{"compound": "NdWN3", "space_group": "Pna21", "system": "temperature: 300", "method": "Boltzmann equation in r2SCAN", "r2SCAN BTE lattice thermal conductivity at 300 K, averaged over x, y and z [W m-1 K-1]": 6.03, "lowest directional κL at 300 K (r2SCAN, phonon BTE) [W m-1 K-1]": 5.51, "κL,max/κL,min at 300 K (r2SCAN, BTE)": 1.24, "r2SCAN average phonon linewidth-to-frequency ratio at 300 K [%]": 1.7, "relative coherence contribution to the lattice thermal conductivity at 300 K (r2SCAN) [%]": 7.00}
{"compound": "LaAlTeO6", "space_group": "P312", "system": "temperature: 300", "method": "Boltzmann equation in r2SCAN", "r2SCAN BTE lattice thermal conductivity at 300 K, averaged over x, y and z [W m-1 K-1]": 8.30, "smallest principal value of the lattice thermal conductivity tensor at 300 K calculated with the r²SCAN functional [W m-1 K-1]": 7.30, "κL,max/κL,min at 300 K (r2SCAN, BTE)": 1.22, "mean relative phonon linewidth at 300 K (BTE, r2SCAN) [%]": 1.13, "relative coherence contribution to the lattice thermal conductivity at 300 K (BTE, r2SCAN) [%]": 2.22}
{"compound": "Se5S", "space_group": "C2", "system": "temperature: 300", "method": "Boltzmann equation in r2SCAN+rVV10", "remark": "relaxed again to a volume 9% smaller than its try's", "r2SCAN BTE lattice thermal conductivity at 300 K, averaged over x, y and z [W m-1 K-1]": 1.48, "lowest directional κL at 300 K (r2SCAN, phonon BTE) [W m-1 K-1]": 0.69, "κL,max/κL,min at 300 K (r2SCAN, BTE)": 4.24, "mean relative phonon linewidth at 300 K (BTE, r2SCAN) [%]": 3.08, "relative coherence contribution to the lattice thermal conductivity at 300 K (BTE, r2SCAN) [%]": 7.04}
{"compound": "2H-MoSe2", "system": "temperature: 300", "measured": "thermal conductivity 35 W/(m K) (in the basal plane, 295 K, time-domain thermoreflectance)", "method": "Boltzmann equation in r2SCAN+D4", "r2SCAN BTE lattice thermal conductivity at 300 K, averaged over x, y and z [W m-1 K-1]": 34.86, "minimum over directions of the lattice thermal conductivity (LTC) at 300 K using r²SCAN with a dispersion correction [W m-1 K-1]": 2.24, "κL,max/κL,min at 300 K (r2SCAN, BTE)": 22.87, "mean relative phonon linewidth at 300 K (dispersion-corrected r2SCAN) [%]": 0.3, "relative coherence contribution to the lattice thermal conductivity at 300 K (BTE, r2SCAN) [%]": 0.10}
{"compound": "CdSeS", "space_group": "P213", "system": "temperature: 300", "method": "Boltzmann equation in r2SCAN+rVV10", "r2SCAN BTE lattice thermal conductivity at 300 K, averaged over x, y and z [W m-1 K-1]": 2.12, "lowest directional κL at 300 K (r2SCAN, phonon BTE) [W m-1 K-1]": 2.12, "κL,max/κL,min at 300 K (r2SCAN, BTE)": 1.00, "mean relative phonon linewidth at 300 K (BTE, r2SCAN) [%]": 2.66, "relative coherence contribution to the lattice thermal conductivity at 300 K (BTE, r2SCAN) [%]": 8.24}
{"compound": "ordered Ga0.5Al0.5Te", "space_group": "R3m", "system": "temperature: 300", "method": "Boltzmann equation in r2SCAN+rVV10", "r2SCAN BTE lattice thermal conductivity at 300 K, averaged over x, y and z [W m-1 K-1]": 12.90, "lowest directional κL at 300 K (r2SCAN, phonon BTE) [W m-1 K-1]": 1.55, "κL,max/κL,min at 300 K (r2SCAN, BTE)": 11.98, "mean relative phonon linewidth at 300 K (BTE, r2SCAN) [%]": 0.83, "relative coherence contribution to the lattice thermal conductivity at 300 K (BTE, r2SCAN) [%]": 0.15}
{"compound": "BiTa3S6", "space_group": "P63/mcm", "system": "temperature: 300", "method": "Boltzmann equation in r2SCAN", "r2SCAN BTE lattice thermal conductivity at 300 K, averaged over x, y and z [W m-1 K-1]": 9.04, "lowest directional κL at 300 K (r2SCAN, phonon BTE) [W m-1 K-1]": 2.99, "κL,max/κL,min at 300 K (r2SCAN, BTE)": 4.04, "mean relative phonon linewidth at 300 K (BTE, r2SCAN) [%]": 0.58, "relative coherence contribution to the lattice thermal conductivity at 300 K (BTE, r2SCAN) [%]": 1.48}
{"compound": "AgAlSe2", "space_group": "P212121", "system": "temperature: 300", "method": "Boltzmann equation in r2SCAN+rVV10", "r2SCAN BTE lattice thermal conductivity at 300 K, averaged over x, y and z [W m-1 K-1]": 0.37, "mean relative phonon linewidth at 300 K (dispersion-corrected r2SCAN) [%]": 5.8, "wave-like tunneling fraction of the lattice thermal conductivity at 300 K from r2SCAN with van der Waals corrections [%]": 59}
{"compound": "LiInSb4", "space_group": "F222", "system": "temperature: 300", "method": "Boltzmann equation in r2SCAN+rVV10", "r2SCAN BTE lattice thermal conductivity at 300 K, averaged over x, y and z [W m-1 K-1]": 3.03, "lowest directional κL at 300 K (r2SCAN, phonon BTE) [W m-1 K-1]": 1.10, "κL,max/κL,min at 300 K (r2SCAN, BTE)": 4.21, "mean relative phonon linewidth at 300 K (BTE, r2SCAN) [%]": 1.82, "relative coherence contribution to the lattice thermal conductivity at 300 K (BTE, r2SCAN) [%]": 1.06}
{"compound": "In4TeSe2", "space_group": "Pnnm", "system": "temperature: 300", "method": "Boltzmann equation in r2SCAN+rVV10", "r2SCAN BTE lattice thermal conductivity at 300 K, averaged over x, y and z [W m-1 K-1]": 0.52, "lowest directional κL at 300 K (r2SCAN, phonon BTE) [W m-1 K-1]": 0.41, "κL,max/κL,min at 300 K (r2SCAN, BTE)": 1.71, "mean relative phonon linewidth at 300 K (BTE, r2SCAN) [%]": 5.39, "relative coherence contribution to the lattice thermal conductivity at 300 K (BTE, r2SCAN) [%]": 25.20}
{"compound": "calcite-type ScBO3", "system": "temperature: 300", "measured": "thermal conductivity 23 W/(m K) (along c, 300 K, absolute steady-state longitudinal heat flow)", "method": "Boltzmann equation in r2SCAN", "r2SCAN BTE lattice thermal conductivity at 300 K, averaged over x, y and z [W m-1 K-1]": 17.91, "smallest principal value of the lattice thermal conductivity tensor at 300 K calculated with the r²SCAN functional [W m-1 K-1]": 17.1, "κL,max/κL,min at 300 K (r2SCAN, BTE)": 1.07, "mean relative phonon linewidth at 300 K (BTE, r2SCAN) [%]": 1.09, "relative coherence contribution to the lattice thermal conductivity at 300 K (BTE, r2SCAN) [%]": 2.30}
{"compound": "Ba2AlTaO6", "space_group": "Fm-3m", "system": "temperature: 300", "method": "Boltzmann equation in r2SCAN", "r2SCAN BTE lattice thermal conductivity at 300 K, averaged over x, y and z [W m-1 K-1]": 8.77, "smallest principal value of the lattice thermal conductivity tensor at 300 K calculated with the r²SCAN functional [W m-1 K-1]": 8.80, "κL,max/κL,min at 300 K (r2SCAN, BTE)": 1.00, "mean relative phonon linewidth at 300 K (BTE, r2SCAN) [%]": 1.76, "relative coherence contribution to the lattice thermal conductivity at 300 K (BTE, r2SCAN) [%]": 4.24}